DFT results

crystal	symmetry	case	experimental value	method	remark	calculated band gap [eV]
TiHf2NbO8	Cmm2	-	-	r²SCAN	-	0.00
In5AlP3As3	P3m1	+1.8% shear strain between [11-20] and [1-100]	-	HSE06@PBE	-	0.98
Cd3SeTe2	P3m1	at 3 GPa	-	HSE06@PBE	-	1.16
Cu3Sn	Pm-3m	on the lattice of Pt3Sn	unstrained Cu3Sn (Cmcm): band gap 0 eV (metallic, no gap)	GGA-PBEsol	-	0.00
SnBr4 (tetrabromostannane)	P2_1/c	at 6 GPa	-	HSE06@PBE	-	3.15
wurtzite aluminium antimonide	P6_3mc	+0.75% biaxial strain in the (0001) plane	unstrained AlSb (zincblende, F-43m): band gap 1.62 eV	PBE0	-	2.13
alpha-trisilicon tetranitride	-	-0.75% biaxial strain in the (0001) plane	unstrained Si3N4 (P31c): optical gap 5.6 eV (powder, diffuse reflectance edge)	HSE	-	6.24
h-boron nitride	-	-	band gap 5.97 eV (hexagonal, single crystal)	GLLB-SC	-	6.35
Pb2Zn2S3Se	P3m1	-	-	HSE06@PBE	-	1.53
ordered Cu3Al0.5Ga0.5	Pmm2	at 15 GPa	-	GGA-PBEsol	-	0.00
Cu4ICl3	P-43m	-3% biaxial strain in the (111) plane, other dimensions held	-	GLLB-SC	-	2.29
tetragonal thallium indium telluride	-	+4.5% shear strain between [100] and [001]	unstrained TlInTe2 (I4/mcm): band gap 0.86 eV (indirect)	HSE06@PBE	-	1.03
Ni3S2	R32	+1.2% biaxial strain in the (11-20) plane	unstrained Ni3S2 (R32): band gap 0 eV (a metal, no gap)	DFT-LDA	-	0.00
In2Al2BN5	R3m	-	-	SCAN	-	0.61
ordered Ga0.5Al0.5N	Cm	-2% biaxial strain in the (100) plane	-	PBE0@PBE	-	5.11
Ag4CuNiIn2	Pmm2	-	-	vdW-DF-C09	-	0.00
LiLaV2O7	I-4m2	+3% uniaxial strain along [110], other dimensions held	-	DFT-LDA	-	0.23
ordered SnS0.5Se0.5	R-3m	-	-	HSE06@PBE	doubtful: the step to a band edge, which was taken from another method's bands, may not hold here	0.00
CrP (chromium(III) phosphide)	P6_3/mmc	started as wurtzite	-	GGA-PBEsol	-	0.00
NbWSe4	-	sheet	-	GFN1-xTB (tight binding)	-	0.00
NbW2TaSi5	Cm	-	-	GGA-PBE	-	0.00
4H-zinc monoselenide	-	+1.2% biaxial strain in the (0001) plane	unstrained ZnSe (phase not stated): band gap 2.7 eV (300 K, direct; zincblende and wurtzite not distinguished)	GLLB-SC	-	2.27
WMoSe2Te2	P3m1	-	-	RPBE	doubtful: the k-points may have missed a band edge, or a crossing of bands	0.57
Sc3In2AlN6	P3m1	-	-	GW (G0W0 from PBE)	-	1.67